Calculated properties

Task: estimate the r2SCAN+U result for h-YMnO₃ in P6₃cm (remark: the magnetic order is undecided).
Answer: net magnetic moment 0.27 μB/atom
Experiment gives YMnO3 (hexagonal, P63cm) a saturation moment per atom of 0.04 μB (in a saturating field, average per Mn over oxygen-deficient strained film on Al2O3 with coexisting ferromagnetic and antiferromagnetic regions, SQUID magnetometry).

Task: estimate the HSE06 result for BaFe₂O₄ in P6₃22.
Answer: calculated least direct gap 4.83 eV, density 4.55 g/cm³ and energy above competing phases 17 meV/atom
Experimentally, BaFe2O4 (hexagonal, P63/mmc) has a density of 4.78 g/cm³ (298 K, X-ray).

Q: What does HSE06 give for Cu3Pt2AlIr6S16 in I-42m?
A: The calculated least direct gap is 1.51 eV, the calculated band gap with spin-orbit coupling is 1.51 eV, the density is 7.72 g/cm³ and the energy above competing phases is 10 meV/atom.

Q: What does r²SCAN give for TlAuSe₂ in P4/mbm?
A: The formation energy is -0.27 eV/atom.

Q: What does r²SCAN give for the (011̄8) Li₂Sc₃AsS₄ surface in R3̄m?
A: The surface energy is 0.51 J/m2.

Q: What does r²SCAN give for La₂CdIn in Fm3̄m?
A: The net magnetic moment is 0.21 μB/atom.

Q: What does r²SCAN give for TiCrSi₂ in Pmn2₁?
A: The volume is 13.9 Å³/atom.

Q: What does r2SCAN+U give for Ga₃VO₆ in C2/m?
A: The density is 5.75 g/cm³ and the energy above competing phases is 75 meV/atom.

Task: estimate the r²SCAN result for La₃Sn in Cmcm.
Answer: volume 32.4 Å³/atom
In the lab, La3Sn (Pm-3m) shows a volume of 33.65 Å³/atom (diffraction).

Task: estimate the r²SCAN result for the (110) surface of Al2CO in Pna21 (remark: may be polar).
Answer: surface energy 1.94 J/m2

Task: estimate the HSE06 result for Cs₁₀Pt₃Ge₄ in I4̄2m.
Answer: calculated band gap 1.53 eV

Q: What does r2SCANh give for Li₃Tc₄ON₇ in Cmc2₁ (spin-restricted)?
A: The calculated least direct gap is 1.72 eV and the density is 6.10 g/cm³.

Q: What does diffusion Monte Carlo on cohesion (with LDA's fixed nodes, against r2SCAN) give for MgB₃N₃Se in P1̄?
A: The correction by diffusion Monte Carlo to the cohesive energy is -0.03 eV per atom.

Q: What does r2SCAN+U give for NiIr₂O₅ in C2/m?
A: The volume is 11.6 Å³/atom.

Q: What does r²SCAN give for TiRuO4 in P21/c?
A: The formation energy is -2.22 eV/atom.

Q: What does r2SCAN+rVV10 give for BaSe in Pm3̄m?
A: The net magnetic moment is 0.00 μB/atom.

Q: What does r²SCAN give for Cu₃VO₆ in P1̄?
A: The largest atomic moment is 0.62 μB, the magnetisation is 0.00 T and the lead of parallel spins over the best other order is -19 meV per magnetic atom.

Q: What does r2SCANh give for Cs3NaGe2Si2 in Pnma?
A: The calculated least direct gap is 2.08 eV, the calculated band gap with spin-orbit coupling is 2.08 eV and the density is 3.45 g/cm³.

Q: What does r²SCAN give for SrCuAsF₇ in P1̄ (remark: the magnetic order is undecided)?
A: The largest atomic moment is 0.78 μB, the magnetisation is 0.08 T and the lead of parallel spins over the best other order is -0.2 meV per magnetic atom.

Task: estimate the r²SCAN result for Ca₂LaGaS₅ in Pnma.
Answer: formation energy -1.91 eV/atom

Q: What does r²SCAN give for MnO₂ in P3̄1m?
A: The volume is 8.9 Å³/atom.
In the lab, MnO2 (P42/mnm) shows a volume of 9.24 Å³/atom (diffraction).

Task: estimate the r²SCAN result for NiCoSe₄ in Pnma (remark: the magnetic order is undecided).
Answer: largest atomic moment 0.23 μB, magnetisation 0.00 T, size of the spin polarisation at Fermi level 0.00 % and lead of parallel spins over the best other order -2 meV per magnetic atom

Task: estimate the r²SCAN result for Hf₃O₅ in C2.
Answer: calculated band gap 0.00 eV

Q: What does r²SCAN give for Fe₂AlB₂ in I4₁/amd?
A: The volume is 9.1 Å³/atom.
When Fe2AlB2 (Cmmm) is measured, the volume is 9.28 Å³/atom (diffraction).

Task: estimate the r2SCAN+rVV10 result for ScNiAg3Bi3 in P3m1.
Answer: density 9.65 g/cm³, energy above competing phases 46 meV/atom, cohesive energy 3.51 eV/atom and states at Fermi level 0.20 per eV per atom

Task: estimate the r²SCAN result for Ti3Ni2B6 in Cmmm.
Answer: volume 9.1 Å³/atom

Task: estimate the r²SCAN result for ScHf₂B₂ in P4/mbm.
Answer: formation energy -0.47 eV/atom

Q: What does r²SCAN give for Fe4Pt5 in I4/mmm?
A: The gain of a spin spiral over the lowest collinear order is 0.0 meV per magnetic atom, the share of a twist's cost that competing couplings take away is 55 %, the angle from collinear of the spiral's nearest spins that turn is 0.00 ° and the twist of the spin spiral is 0 ° per nm.

Task: estimate the r²SCAN result for Co₂RhSi in Pnma.
Answer: largest atomic moment 1.97 μB, magnetisation 0.83 T, size of the spin polarisation at Fermi level 34 % and lead of parallel spins over the best other order 17 meV per magnetic atom

Q: What does r²SCAN give for Y2Ge3N4 in Imm2?
A: The formation energy is -0.59 eV/atom.

Q: What does r2SCAN+rVV10 give for BiSb₂S₅ in Imm2?
A: The volume is 25.2 Å³/atom.

Q: What does HSE06 give for LiBe2BO4 in I-4?
A: The calculated least direct gap is 8.52 eV.